When Pb₃Zn in Fm3̄m is calculated with PBEsol, the density of states N(E) averaged over approximately E_F ± 0.2 eV is 0.444 states/eV per atom and the average band velocity magnitude at E_F is 11.15 10⁵ m/s. When AlGaAuSb₃ in Imm2 is calculated with SevenNet-0 (machine-learned potential), the lowest Γ-point phonon frequency excluding acoustic modes (imaginary reported as negative) is 29.61 cm-1. We ran HSE06 on Ga₃InTeSe₃ in P3m1 (+3% (0001) biaxial strain) (remark: doubtful: the gap is so narrow that the bands may be crossed or inverted) and found that its theoretical minimum direct band gap is 0.167 eV. Experiment gives unstrained Se (P3121) a volume of 27.26 Å³/atom (diffraction). When t-Se (-1% [0001] uniaxial strain) is calculated with PBE+D3(BJ), the V/N is 24.2 Å³/atom. We ran PBE on ordered TiGe₀.₅Si₁.₅ in C222 (+1.5% [001] uniaxial strain) (remark: doubtful: the average over energy may be far from the value at the Fermi level itself, and can even change the other way) and found that its density of states N(E) averaged over approximately E_F ± 0.4 eV is 0.382 states/eV per atom. When LaSb₂As₃ in P6̄m2 is calculated with PET-OMAD-S (machine-learned potential), the lowest Γ-point phonon frequency excluding acoustic modes (imaginary reported as negative) is 49.12 cm-1. We ran MACE-MPA-0+D3(BJ) (machine-learned potential) on LiAgS in Cmcm (remark: without LO-TO splitting) and found that its top zone-centre optical mode is 391 cm-1. We ran LDA on spinel TiCo₂O₄ in Fd3̄m (remark: doubtful) and found that its V/N is 9.3 Å³/atom. We ran SCAN on AlFe₂BiO₆ in R3 and found that its electron band mass is 1.83 m0. We ran RPBE on Zn₃Pt₃Ge₂ in R3m and found that its V/N is 17.6 Å³/atom. We ran PBE on cubic BiAlO₃ and found that its polycrystalline shear modulus in the Voigt-Reuss-Hill approximation is 115.5 GPa, its VRH Young's modulus is 287.7 GPa, its elastic modulus C11 is 310.0 GPa, its elastic modulus C12 is 128.1 GPa and its elastic modulus C44 is 135.4 GPa. We ran r²SCAN on ZnNa₂SiO₄ in Pc (ε_biax = +2.4% in the (001) plane, all other strains zero) and found that its mean NN distance is 1.853 Å, its smallest first-neighbour distance of silicon is 1.645 Å and its longest center-to-vertex distance in the Si coordination polyhedron is 1.653 Å. We ran MACE-MPA-0 (machine-learned potential) on Ti₂SnPb₃O₉ in P4mm and found that its elastic modulus C44 is 24.14 GPa, its ν_VRH is 0.292, its speed of sound (longitudinal, polycrystalline) is 3.927 km s⁻¹, its polycrystalline shear wave velocity is 2.130 km s⁻¹ and its Debye temperature from elastic constants is 289.2 K. When a two-dimensional (2D) nanosheet of AsSbSTe₂ (-1% in-plane biaxial strain) is calculated with MACE-MPA-0 (machine-learned potential), the strain energy E_s is 1.484 meV/atom and the mean in-plane 2D stress (positive = tensile) is -0.830 N/m. We ran PBE on Si₈C₇Ge in Pm (+0.5% (001) biaxial strain) and found that its density of states N(E) averaged over approximately E_F ± 0.4 eV is 0.085 states/eV per atom, its strain energy E_s is 0.576 meV/atom and its mean in-plane normal stress in the tension-positive convention is 2.156 GPa. When In2AlN2P in Pm is calculated with PET-OMat-S (machine-learned potential), the bulk modulus is 98 GPa. When PtHfGe₂ in Pmn2₁ (+2% (001) biaxial strain) is calculated with PBE, the density of states N(E) averaged over approximately E_F ± 0.2 eV is 0.401 states/eV per atom, the strain energy E_s is 6.682 meV/atom and the mean in-plane normal stress in the tension-positive convention is 2.918 GPa. When WSnO4 in Pnna (+1% biaxial strain in the (100) plane) is calculated with PBEsol, the longest center-to-vertex distance in the Sn coordination polyhedron is 2.352 Å and the strain perpendicular to the (100) plane is -0.568 %. We ran PBE on BiIn3O6 in R3 (+2.4% biaxial strain in the (11-20) plane, other dimensions held) (remark: doubtful) and found that its harmonic mean of the directional hole effective masses is 2.619 m0. When trigonal Te in P3₁21 (-0.5% (0001) biaxial strain) is calculated with PET-MAD-S 1.6 (machine-learned potential), the lowest Γ-point phonon frequency excluding acoustic modes (imaginary reported as negative) is 84.64 cm-1. When ordered Zn₀.₅Hg₀.₅Te in P4̄m2 is calculated with Stillinger-Weber (force field), the V/N is 30.9 Å³/atom. When ScNbO4 in P-4m2 is calculated with PBE, the harmonic mean of the directional hole effective masses is 1.273 m0. We ran PET-OMat-S (machine-learned potential) on CoGe in F4̄3m and found that its energy relative to the P213 phase is 691.3 meV/atom. We ran SevenNet-l3i5 (machine-learned potential) on HfSnS₃ in Pnma (-1% [010] uniaxial strain) and found that its strain energy E_s is 0.607 meV/atom and its uniaxial stress (+ tensile, − compressive) is -0.770 GPa. When Ge₃SSeTe in P3m1 is calculated with SevenNet-l3i5 (machine-learned potential) (remark: doubtful: it relaxed to a cell whose proportions differ from the given one's by over 8%), the bulk modulus is 23 GPa. We ran PBE on CeNO₄ in Cmcm (+3% [100] uniaxial strain, lateral dimensions fixed) and found that its total magnetic moment per atom is 0.17 μ_B/atom. When LuGaAl2O6 in R3 (+1.2% biaxial strain in the (10-10) plane) is calculated with CHGNet 0.3.0 (machine-learned potential), the strain energy E_s is 2.473 meV/atom and the mean in-plane normal stress in the tension-positive convention is 3.084 GPa. In the lab, ZrBaO3 (Pm-3m) at ambient pressure shows a Poisson's ratio of 0.237 (polycrystal, 96% dense, 298 K) and a Debye temperature of 544 K (from elastic constants, ultrasonic pulse echo). When cubic ZrBaO₃ in Pm3̄m (at 5 GPa) is calculated with r²SCAN, the ν_VRH is 0.256, the speed of sound (longitudinal, polycrystalline) is 7.192 km s⁻¹, the polycrystalline shear wave velocity is 4.120 km s⁻¹ and the Debye temperature from elastic constants is 559.5 K. When InAg in C2/m (-2.4% (001) biaxial strain) is calculated with r²SCAN (remark: without LO-TO splitting), the top zone-centre optical mode is 158 cm-1. When TiFe₂PbO₆ in R3 is calculated with PBEsol (remark: doubtful), the electron band mass is 5.31 m0. When ordered Sn₀.₅Ge₀.₅ in P6₃mc is calculated with PBEsol, the ΔE_f is 0.05 eV per atom. We ran PBE on CaCu5-type Cu₅Sr (+3% (0001) biaxial strain) and found that its theoretical band gap is 0.00 eV.